* Cd2SeTe (R-3m, No. 166): DFT (PBEsol) density 7.241 g/cm³, mean distance to the nearest neighbour 2.880 Å, lattice constant a 4.091 Å, lattice constant c 20.47 Å, mean distance from the Cd site to its 6 nearest neighbours 2.916 Å
* Bi2Sb2Se3Te3 (Pm, No. 6): DFT-LDA volume 29.2 Å³ per atom
* SrHfFe2Ga10 (Pmmm): MACE-MPA-0 (machine-learned potential) shear modulus (Hill average) 48.59 GPa, Young's modulus (Hill average) 119.6 GPa
* ferric titanate (Cmc2_1, No. 36), uniaxially strained by -1.5% along [100]: PET-OMat-S (machine-learned potential) volume 11.8 Å³ per atom; vs measured: unstrained Fe2TiO5 (C2/c): volume = 10.43 Å³/atom (diffraction)
* AlInO3 (R3c, No. 161): PBE0 calculated smallest direct gap 4.589 eV
* ZnNa6S4 (P6_3mc, No. 186): r2SCAN+D3(BJ) hole mass (harmonic mean over directions) 0.812 m_e
* silica (P3_121, No. 152), under biaxial strain of +3.6% in the (0001) plane: DFT-LDA lattice constant a 5.053 Å, lattice constant c 5.354 Å, density 2.528 g/cm³, mean distance to the nearest neighbour 1.615 Å, shortest distance from Si to its first shell of neighbours 1.615 Å, longest distance from Si to its first shell of neighbours 1.617 Å; vs measured: SiO2 (low quartz, P3121): a = 4.914, c = 5.406 Å (298 K, synthetic, containing Li and Al in solid solution); unstrained SiO2 (β-quartz (low-temperature form, trigonal), P3121): density = 2.65 g/cm³ (293 K)
* Mn2PtNi5 (Pmmm): PET-OMat-S (machine-learned potential) volume 11.9 Å³ per atom
* zinc-blende CdTe (F-43m), -4.5% uniaxial strain along [111], other dimensions held: PET-MAD-S 1.6 (machine-learned potential) energy relative to the unstrained cell 13.94 meV/atom, uniaxial stress, positive in tension -2.906 GPa
* Ti2MgO4 (Fd-3m, No. 227): PBE+D2 volume 10.8 Å³ per atom
* Al3Ga3In2N8 (Pm, No. 6), under biaxial strain of -2% in the (001) plane: PET-OMat-S (machine-learned potential) energy relative to the unstrained cell 11.11 meV/atom, mean in-plane stress, positive in tension -7.453 GPa
* Ti2ZrN3 (Fmmm, No. 69): DFT (PBEsol) density of states within about 0.4 eV of the Fermi level 0.386 states/eV per atom
* Fe10Re2Er (Immm, No. 71): DFT (PBE) lattice constant a 4.686 Å, lattice constant b 8.424 Å, lattice constant c 8.582 Å
* wurtzite indium nitride (P6_3mc, No. 186), uniaxially strained by -0.5% along [0001]: GFN1-xTB (tight binding) (remark: without LO-TO splitting) highest zone-center phonon 433 cm⁻¹; vs measured: InN (F-43m): highest zone-centre phonon = 457 cm⁻¹ (film, Raman scattering)
* Hf3S4Se2 (Cm, No. 8), under biaxial strain of -1% in the (010) plane: PBE+D3(BJ) lattice constant a 13.22 Å, lattice constant b 3.649 Å, lattice constant c 8.528 Å, density 6.867 g/cm³, mean distance to the nearest neighbour 2.552 Å, shortest distance from S to its first shell of neighbours 2.513 Å
* Mg2BaPAs (P4mm, No. 99): PET-OMAD-S (machine-learned potential) formation energy -0.84 eV per atom